Computed values

[r²SCAN+SOC] HfRuN₂ (Pmma, no. 51): density of states within about 0.2 eV of the Fermi level = 0.423 states/eV per atom
[DFT-PBEsol] Rh₂CuAl (Fm3̄m, no. 225): density of states within about 0.2 eV of the Fermi level = 0.987 states/eV per atom, mean Fermi velocity = 3.462 10⁵ m/s
[DFT-HSE06] Sn₂ZrS₃Te₃ (P3m1, no. 156): density of states within about 0.2 eV of the Fermi level = 0.146 states/eV per atom
[vdW-DF3-opt1] Ti3S3SeTe2 (P31m): density of states within about 0.2 eV of the Fermi level = 0.389 states/eV per atom
[DFT-r2SCAN] CaAu₂Si₂ (I4/mmm, no. 139), at the lattice parameters of CaAu₂Ge₂: density of states within about 0.2 eV of the Fermi level = 0.282 states/eV per atom
[DFT (LDA)] WSiC2 (Pmc21), on the lattice of TiSiC2: density of states within about 0.2 eV of the Fermi level = 0.361 states/eV per atom
[BLYP] CuMnAs (P4/nmm, no. 129), biaxially strained by -3% in the (001) plane, cell otherwise fixed (remark: not the ground state): density of states within about 0.2 eV of the Fermi level = 0.709 states/eV per atom, spin polarisation near the Fermi level = -17.38 %, largest spin moment on one atom = 2.186 μB [observed: CuMnAs (tetragonal Cu2Sb type, P4/nmm): ordered moment 3.6 μB (film, for Mn, 300 K, neutron diffraction)]
[DFT-r2SCAN] LaCoAl₅ (P4/mmm, no. 123), under 1.5 GPa: density of states within about 0.2 eV of the Fermi level = 0.252 states/eV per atom